monoclinic C₅H₅Cl₃Ti in P2₁/m (P = 1.5 GPa) was studied in HSE06+D3, where its calculated band gap equals 3.8 eV.
Within PBEsol, orthorhombic Rh-Al compound Rh₂Al₃ in Fddd is found to have a density of states within about 0.2 eV of the Fermi level of 0.264 states/eV per atom and an energy relative to the I4/mmm structure of 27.62 meV/atom.
Within HSE06, monoclinic CsNaZnS₂ (cesium sodium zinc sulfide) in C2/c is found to have a calculated band gap of 3.5 eV.
Ca2Al2SiGeO8F2 in C2 was studied in HSE06, where its elastic Debye temperature equals 663.5 K.
Within r²SCAN, stannite Cu2CdGeSe4 in I-42m (-4.5% biaxial strain in the (100) plane) is found to have a volume of 22 Å³ per atom.
rhombohedral Mg₂ZrGeO₆ in R3 was studied in HSE06, where its energy of formation equals -2.7 eV per atom.
tetragonal CS₂ in P4₂/mnm was studied in evGW0@r2SCAN, where its calculated smallest direct gap equals 5.861 eV.
tetragonal Co-Pt-Al compound Co₄PtAl₅ in P4/mmm ((001)-plane biaxial strain: +1.6%) was studied in PBEsol, where its volume equals 12 Å³ per atom.
Within rev-vdW-DF2, Hg3Bi2S2Cl8 in C2/m (+1.6% biaxial strain in the (100) plane) is found to have a volume of 27 Å³ per atom. Measurements on unstrained Hg3Bi2S2Cl8 (C2/m) find a volume of 26.40 Å³/atom (293 K, diffraction).
Within r²SCAN, tetragonal Pd-In compound PdIn₅ in P4/mmm (under uniaxial strain of +0.75% in the [110] direction) is found to have a calculated band gap of 0.0 eV.
rhombohedral CBrAs in R3m ((0001)-plane biaxial strain: -0.5%) was studied in HSE06+D3, where its calculated smallest direct gap equals 4.110 eV and its hole mass (harmonic mean over directions) equals 1.309 m_e.
Within rSCAN, IrSn2 in Fm-3m is found to have a density of states within about 0.2 eV of the Fermi level of 0.418 states/eV per atom and a mean Fermi velocity of 7.978 10⁵ m/s.
Co3GaC in Pm-3m was studied in r²SCAN, where its lattice constant a equals 3.695 Å, its density equals 8.509 g/cm³ and its mean distance to the nearest neighbour equals 2.001 Å.
trigonal W₂CoNi₂Si₄ (tungsten cobalt nickel silicide) in P3m1 was studied in SCAN, where its density of states within about 0.2 eV of the Fermi level equals 0.286 states/eV per atom.
monoclinic KBe₂F₅ (potassium beryllium fluoride) in C2 (under uniaxial strain of +1% in the [001] direction) was studied in mBJ, where its calculated band gap equals 12.4 eV.
tetragonal Li₂BaCrO₄ (lithium barium chromium oxide) in I4̄2m was studied in PBEsol, where its mean electron mass equals 1.33 electron masses.